First-principles data

Within r2SCAN, MnFeIrSn in Pmmm (remark: without LO-TO splitting) is found to have a highest Γ-point phonon frequency of 250 cm-1.
orthorhombic Ca2Rh3Ni2B4 in Fmmm was studied in SevenNet-0 (machine-learned potential) (remark: without LO-TO splitting), where its highest Γ-point phonon frequency equals 610 cm-1.
orthorhombic CaNiSe2 in Cmcm was studied in r2SCAN (remark: without LO-TO splitting), where its highest Γ-point phonon frequency equals 316 cm-1.
Within HSE06, rhombohedral AgCl3 in R-3m (remark: without LO-TO splitting) is found to have a highest Γ-point phonon frequency of 295 cm-1.
Within modified Tersoff (force field), hexagonal diamond Si in P63/mmc (-1% uniaxial strain along [0001]) (remark: without LO-TO splitting) is found to have a highest Γ-point phonon frequency of 621 cm-1. As measured, unstrained Si (4-layer polytype, P63/mmc) has a highest zone-centre phonon of 516 cm⁻¹ (powder, Raman at room temperature).
Within r2SCAN, Na2KPdCl5F in Cm (remark: without LO-TO splitting) is found to have a highest Γ-point phonon frequency of 441 cm-1.
tetragonal Ti2ZnGa in P4/mmm was studied in PBEsol (remark: without LO-TO splitting), where its highest Γ-point phonon frequency equals 266 cm-1.
Within HSE06, tetragonal MoIr in P4/mmm (remark: without LO-TO splitting) is found to have a highest Γ-point phonon frequency of 166 cm-1.